| crystal | symmetry | system | theory | remark | result | expt. |
|---|---|---|---|---|---|---|
| Er4Mn3Ni13B4 | No. 38 | - | LDA | 4f moments left out | net moment per magnetic atom from an unconstrained noncollinear calculation 0.00 Bohr magnetons; net magnetization after relaxing the spin orientations 0.00 T | - |
| titanium(IV) oxide | No. 59 | - | r2SCAN+U+rVV10 | - | formation energy -3.2 eV per atom | TiO2 (rutile, P42/mnm): formation enthalpy = -944 kJ/mol (298 K) |
| Tl8In6Se11 (110) | No. 8 | - | r2SCAN+rVV10 | - | surface formation energy 0.4 J/m^2 | - |
| LaPd2VO6 | P-1 | - | r2SCAN | - | density 5.66 g/cc; E_hull (compound itself excluded from the hull) 151 meV per atom; cohesive energy 5.44 eV per atom | - |
| Sr3Y2P4 | No. 63 | - | r2SCAN | - | density 3.65 g/cc; E_hull (compound itself excluded from the hull) 72 meV per atom; cohesive energy 4.48 eV per atom | - |
| LiHg2GaS4 | No. 82 | - | HSE06 | - | theoretical band gap 2.2 eV | - |
| Li6Ni3Fe5CrO15 | No. 2 | - | r2SCAN+U | - | formation energy -1.8 eV per atom | - |
| LiCoTe | P4/nmm | - | r2SCAN | - | density 5.90 g/cc; cohesive energy 3.27 eV per atom; total DOS at the Fermi energy 0.633 per eV per atom | - |
| wurtz-stannite Cu2MgSiS4 | - | - | HSE06 | - | theoretical band gap 3.1 eV | optical gap = 3.2 eV (at an unstated temperature, by diffuse reflectance) |
| Fe5B3 | No. 140 | double counting: fixed, kelvin: 600 | r2SCAN+DMFT at 600 K with a fixed double counting | - | magnetic-ion contribution to the states at the poorer edge of the DMFT gap (0 if there is no gap or a wide band sets it) 0.00 % | - |
| ZnGa2SiS6 | No. 81 | - | r2SCAN+rVV10 | - | average volume per atom 21 Å³ per atom | - |
| MoFeBe | No. 74 | - | r2SCAN | - | site magnetic moment (max.) 2.20 Bohr magnetons; saturation magnetisation μ_0M_s 0.73 T; abs((N_↑ − N_↓)/(N_↑ + N_↓)) at E_F 2 %; energy of the lowest non-ferromagnetic order relative to the ferromagnetic state 42 meV per magnetic atom | - |